Simulation summary

[DFT (LDA)] Sb2Te3 (antimony telluride) [Immm], (100) surface, 8.6 Å film: density of states within about 0.2 eV of the Fermi level = 0.492 states/eV per atom
[DFT (LDA)] AlInGaPSb2 [C2221], (110) surface, 5.7 Å film: ionization potential = 4.57 eV
[DFT-r2SCAN] Janus SnSSe [P3m1], sheet, 2 layers (remark: doubtful): electron affinity = 5.08 eV
[DFT-PBE] Si2CGe [P3m1] (remark: doubtful): density of states within about 0.4 eV of the Fermi level = 0.154 states/eV per atom
[DFT-PBEsol] Al2PSb [P3m1], (11-20) surface, 10.2 Å film: electron affinity = 4.07 eV
[DFT-PBEsol] A15 niobium-germanium [Pm-3n], Ga_Ge, 1 in 8 (remark: doubtful: the average over energy may be far from the value at the Fermi level itself, and can even change the other way): density of states within about 0.4 eV of the Fermi level = 1.101 states/eV per atom
[DFT (LDA)] Fe2SbAsS2 [Pc], (010) surface, 11.6 Å film (remark: doubtful): electron affinity = 4.70 eV
[DFT-PBE] TaV [Cmmm], (100) surface, 9.6 Å film: mean distance to the nearest neighbour = 2.634 Å, distance between the film's outermost nuclei = 7.812 Å, shortest distance between two atoms = 2.558 Å
[rev-vdW-DF2] MgZnCl4 [P-4m2]: calculated widest gap near the Fermi level = 3.977 eV, calculated gap between filled and empty levels = 3.977 eV
[DFT-PBEsol] Sn3WO8 [Immm]: density of states within about 0.4 eV of the Fermi level = 0.229 states/eV per atom, shear modulus (Hill average) = 81.23 GPa, Young's modulus (Hill average) = 208.8 GPa, highest zone-centre vibration of the computed cell = 674.8 cm⁻¹, Poisson's ratio (Hill average) = 0.285, longitudinal speed of sound in a polycrystal = 5.989 km/s
[HSE06@PBE] Bi2Sb2SeS3Te2, neutral v_S (site 1 of 3) in a sheet, 20-atom cell (remark: doubtful): electron affinity = 4.41 eV
[DFT-r2SCAN] Ga5AlN4As2 [P3m1], neutral v_As (next to 3 Al and 1 Ga), 36-atom cell, from the pure elements: defect formation energy = -0.31 eV
[DFT-HSE06] Hf3ZrO8 [P-42m]: calculated widest gap near the Fermi level = 6.095 eV, calculated gap between filled and empty levels = 6.095 eV
[DFT-HSE06] SiGe3 [Imm2], (010) surface, 6.5 Å film, hydrogen-capped: electron affinity = 3.35 eV
[DFT-r2SCAN] HfGeZrTiO8 [Pm] (remark: doubtful: it includes the strain energy of another functional's geometry): energy of mixing from Hf2ZrTiO8 and Ge2ZrTiO8 in the P2/m structure = 11.07 meV/atom
[DFT-PBE] WVS4 [P-6m2]: density of states within about 0.4 eV of the Fermi level = 0.301 states/eV per atom, spin polarisation near the Fermi level = -18.87 %, largest spin moment on one atom = 0.638 μB
[DFT-PBE] Na7LiSe4 [P-43m]: energy of formation = -1.08 eV per atom
[PBE+D3] InAlAsP [P3m1], Sn_As, 1 in 9 (remark: doubtful): net spin moment of the cell = 0.437 μB, largest spin moment on one atom = 0.056 μB
[PET-OMAD-S (machine-learned potential)] Ga4AsN3 [P-43m]: volume = 13.8 Å³ per atom
[DFT-PBEsol] TiGeO4 [Pmn21], (100) surface, 8.7 Å film: mean distance to the nearest neighbour = 1.803 Å, distance between the film's outermost nuclei = 7.623 Å, shortest distance between two atoms = 1.771 Å
[DFT-r2SCAN] bulk Janus 3R-MoSSe, freestanding sheet, 4 layers (remark: doubtful): work function = 3.65 eV
[SCAN] rock-salt lead selenide [Fm-3m], (001) surface, 9.3 Å film: calculated smallest direct gap = 0.956 eV [observed: bulk PbSe (rocksalt, Fm-3m): smallest direct gap 0.29 eV (300 K)]
[DFT-r2SCAN] Si2N2O [Cmc21], Al substituting for Si, 1 in 12: net spin moment of the cell = 0.988 μB, largest spin moment on one atom = 0.162 μB
[DFT-PBEsol] SrCuP [P6_3/mmc]: lattice constant a = 4.058 Å, lattice constant c = 8.431 Å [observed: a = 4.146, c = 8.376 Å (X-ray diffraction)]
[vdW-DF-cx] TiTaSi4 [F222], Mo substituting for Ti, 1 in 6 (remark: doubtful: it includes the strain energy of another functional's geometry): substitution energy = 0.80 eV
[DFT (LDA)] RuIrNiCu [Pmm2]: density of states within about 0.2 eV of the Fermi level = 1.003 states/eV per atom, mean Fermi velocity = 3.039 10⁵ m/s
[SevenNet-0 (machine-learned potential)] TaNbAl6 [C2/m], (010) surface, 9.6 Å film: surface energy = 1.53 J/m²
[DFT-r2SCAN] TiNbSi4 [Amm2]: energy of formation = -0.47 eV per atom
[DFT-PBE] GeSi5 [Imm2], (100) surface, 7.7 Å film, hydrogen-capped: ionization potential = 4.72 eV
[LAK] FePtPdNi [Pmmm]: density of states within about 0.4 eV of the Fermi level = 0.604 states/eV per atom, spin polarisation near the Fermi level = -61.64 %, largest spin moment on one atom = 3.531 μB
[DFT-PBEsol] VNbO4 [P-42_1m]: energy of formation = -2.62 eV per atom
[MACE-MPA-0 (machine-learned potential)] Zn5S2Se2Te [R3m]: elastic constant C44 = 20.06 GPa